First-principles data

compound	space group	case	functional	volume per atom [Å3/atom]	measured
Ni<sub>4</sub>Pd	I4/m, No. 87	-	r²SCAN+rVV10	11.4	-
Au<sub>3</sub>AsSe<sub>4</sub>	I-42m, No. 121	-	r²SCAN+D4	25.3	-
Ba<sub>2</sub>SmMgN<sub>3</sub>	Cm, No. 8	-	r²SCAN	20.2	-
Nb<sub>3</sub>CrZn<sub>2</sub>C	Fd-3m, No. 227	-	PBEsol	13.8	-
Ba<sub>3</sub>Cu<sub>2</sub>Ga	P6<sub>3</sub>/mcm, No. 193	-	r²SCAN	37.8	-
Ti6IrCu	I4/mmm	-	r²SCAN	15.9	-
Ba<sub>2</sub>Y<sub>2</sub>S<sub>5</sub>	Pnma, No. 62	-	r²SCAN	30.7	-
InTiIrO<sub>5</sub>	Pna2<sub>1</sub>, No. 33	-	r²SCAN+U	10.8	-
Ta<sub>3</sub>O<sub>4</sub>N	P6<sub>3</sub>/m, No. 176	-	r²SCAN	11.9	-
As8O21	C2	no spin	r²SCAN	12.3	-
CoFeSe<sub>3</sub>	P2<sub>1</sub>/m, No. 11	-	r²SCAN+rVV10	19.3	-
Sr3MgSi8	P-3m1	-	r²SCAN	24.1	-
InB	P-1, No. 2	-	r²SCAN	18.1	-
TbTe	P4/nmm, No. 129	-	r²SCAN	29.2	TbTe (Fm-3m): volume = 28.89 Å³/atom (diffraction)
ErMg<sub>2</sub>ScO<sub>5</sub>	Pbam, No. 55	non-spin-polarized	r²SCAN+U	10.9	-
NiGaTe<sub>2</sub>	Pc, No. 7	-	r²SCAN+rVV10	23.9	-
BaHfAl	Pmmm	-	r²SCAN	34.6	-
WSi<sub>3</sub>	Fddd, No. 70	-	r²SCAN	14.7	-
CrCoP	P-62m, No. 189	-	r²SCAN	11.5	-
Pd<sub>5</sub>Se	C2/m, No. 12	-	r²SCAN	15.4	-
Mn2CrTe3	Ibam	-	r²SCAN	29.0	-
PbY<sub>2</sub>Te<sub>4</sub>	Pnma, No. 62	non-spin-polarized	r²SCAN+rVV10	34.0	-
LiPt<sub>2</sub>Ga	Fm-3m, No. 225	-	r²SCAN	13.5	-
ZnAlPO	P1	-	r²SCAN+rVV10	15.3	-
Cu<sub>5</sub>ScO<sub>4</sub>	P2<sub>1</sub>/c, No. 14	-	r²SCAN	12.2	-
PdPtZn<sub>2</sub>	P4/mmm, No. 123	-	r²SCAN	14.0	-
C11b MoSi<sub>2</sub>	-	-	PBEsol	13.3	volume = 13.42 Å³/atom (diffraction)
CaAlC<sub>2</sub>	P-1, No. 2	-	r²SCAN+rVV10	13.1	-
MgWMo<sub>2</sub>Se<sub>6</sub>	C2/m, No. 12	-	r²SCAN+rVV10	20.4	-
Ca<sub>3</sub>MgSn<sub>2</sub>	Immm, No. 71	non-spin-polarized	r²SCAN	30.0	-
CuGa2O4	Pmma	-	r²SCAN+U	10.3	-
BaV<sub>3</sub>NS<sub>4</sub>	P2<sub>1</sub>/m, No. 11	non-spin-polarized	r²SCAN	19.8	-